First-principles data

Mg4ZnSe5 in I4/m by WC (remark: without LO-TO splitting) -> maximum zone-center phonon frequency (no LO-TO splitting) 241 cm⁻¹
BaPtZn in P63/mmc, hexagonal, +2% uniaxial strain along [11-20] by PBEsol -> lowest Γ-point phonon frequency excluding acoustic modes (imaginary reported as negative) 47.53 cm⁻¹
VMo2 in P-3m1, trigonal by HSE06 (remark: doubtful: it includes the strain energy of another functional's geometry) -> enthalpy of formation -0.13 eV atom⁻¹
TaNb3Se2 in P4mm, tetragonal by rVV10 -> B0 78 GPa
Ir6Zn3Al2Ga in Immm, orthorhombic by r²SCAN -> volume per atom 13.5 Å3/atom
Ta5Nb3Au2 in Amm2, orthorhombic by r²SCAN -> electronic density of states near the Fermi level (within about 0.4 eV) 0.923 states/eV per atom, highest zone-center phonon frequency of the computed cell 210.5 cm⁻¹, enthalpy of mixing ΔH_mix from the Fmmm end members Ta4Au and Nb4Au -3.872 meV atom⁻¹
Cu2InGaTe4 in I-4, +0.75% biaxial strain in the (110) plane by r²SCAN -> volume per atom 29.1 Å3/atom
Ca3PtAl3Sn2 in P-62m, hexagonal by PBEsol -> C44 62.46 GPa, Poisson's ratio νH in the Hill approximation 0.232, polycrystalline longitudinal sound velocity 4.827 km/s, S-wave velocity of the polycrystalline material 2.851 km/s, elastic Debye temperature θD 335.7 K
TiMoGe2Si2 in C2, monoclinic by MACE-MPA-0 (machine-learned potential) -> lowest Γ-point phonon frequency excluding acoustic modes (imaginary reported as negative) 114.8 cm⁻¹
MgCd2S2Se in Imm2 by r²SCAN+rVV10 -> volume per atom 25.3 Å3/atom
NaYAs2O7 in C2, monoclinic, +1% uniaxial strain along [100] by HSE06 -> calculated band-gap energy 5.74 eV
GaAsS4 in I-4, tetragonal by PET-MAD-S 1.6+D3(BJ) (machine-learned potential) -> lowest Γ-point phonon frequency excluding acoustic modes (imaginary reported as negative) 99.90 cm⁻¹, orientation-averaged phonon thermal conductivity at 300 K 5.800 W/(m·K), lattice thermal conductivity perpendicular to the c axis at 300 K 4.884 W/(m·K), lattice contribution to the c-axis thermal conductivity at 300 K 7.631 W/(m·K), isotropic average of the lattice thermal conductivity tensor at 300 K in the absence of isotopic disorder 5.851 W/(m·K)
Mo3Mn3Ir3SiGe2 in Imm2 by PBEsol+DMFT -> calculated band-gap energy 0.00 eV
HfPt4S10 in C2/m, monoclinic by evGW0@PBEsol -> calculated minimum vertical band gap 1.758 eV
indium monoselenide in C2/m, monoclinic by rVV10 (remark: doubtful: it relaxed to a cell whose proportions differ from the given one's by over 8%) -> lowest Γ-point phonon frequency excluding acoustic modes (imaginary reported as negative) 50.35 cm⁻¹
nickel monosilicide in P63/mmc, hexagonal by HSE06 (remark: doubtful: it includes the strain energy of another functional's geometry) -> enthalpy of formation 0.00 eV atom⁻¹ [observed: NiSi (Pnma): formation enthalpy = -89.6 kJ/mol (298 K)]
CsAuTe3 in C2/c by r²SCAN -> CBM effective mass 0.70 m0
TiNb2RuN4 in P-3m1, trigonal by PBEsol (remark: without LO-TO splitting) -> maximum zone-center phonon frequency (no LO-TO splitting) 594 cm⁻¹
LuGaO3 in R32, rhombohedral by PET-MAD-S 1.6 (machine-learned potential) -> volume per atom 11.6 Å3/atom
MgAgGaSe2S in P1, triclinic by PBEsol -> enthalpy of formation -0.71 eV atom⁻¹
scandium niobate in C2/m, monoclinic, +2.4% biaxial strain in the (001) plane by r²SCAN -> volume per atom 14.2 Å3/atom
rutile vanadium dioxide by r²SCAN (remark: without LO-TO splitting) -> maximum zone-center phonon frequency (no LO-TO splitting) 645 cm⁻¹ [observed: VO2 (low-temperature phase, P21/c): highest zone-centre phonon = 710 cm⁻¹ (infrared-active, E perpendicular to a_m, infrared spectroscopy)]
AgTlTe in Pnma, orthorhombic, +1.6% biaxial strain in the (001) plane by r²SCAN (remark: without LO-TO splitting) -> maximum zone-center phonon frequency (no LO-TO splitting) 127 cm⁻¹
titanium aluminide in Pnma, orthorhombic by BEEF-vdW -> electronic density of states near the Fermi level (within about 0.2 eV) 0.637 states/eV per atom, total-energy difference E − E_P4/mmm 26.94 meV atom⁻¹
bismuth selenide in R-3c, rhombohedral by LDA -> volume per atom 30.7 Å3/atom [observed: Bi2Se3 (R-3m): volume = 28.38 Å³/atom (diffraction)]
AlRhF6 in R-3, rhombohedral, +1.5% uniaxial strain along [1-100] by r²SCAN -> volume per atom 11.2 Å3/atom
Cs2PbBrI3 in Immm, orthorhombic, -0.8% biaxial strain in the (001) plane by PBEsol -> volume per atom 48.7 Å3/atom
BaFeSO in P21/m by r²SCAN+rVV10 -> directionally averaged hole effective mass (harmonic mean) 5.712 m0, largest single-site spin moment (m_max) 3.174 μ_B
Ni3PdIn4 in Im-3m by r²SCAN (remark: without LO-TO splitting) -> maximum zone-center phonon frequency (no LO-TO splitting) 207 cm⁻¹
InBiTa2O8 in P-1, triclinic, +1.6% biaxial strain in the (001) plane, other dimensions held by r²SCAN -> calculated minimum vertical band gap 3.587 eV
Rb2NaTcO4 in I-4, tetragonal by r²SCAN -> enthalpy of formation -1.70 eV atom⁻¹
Sn3S2Se4 in P3m1, trigonal, +0.5% uniaxial strain along [0001] by optB88-vdW -> calculated minimum vertical band gap 0.939 eV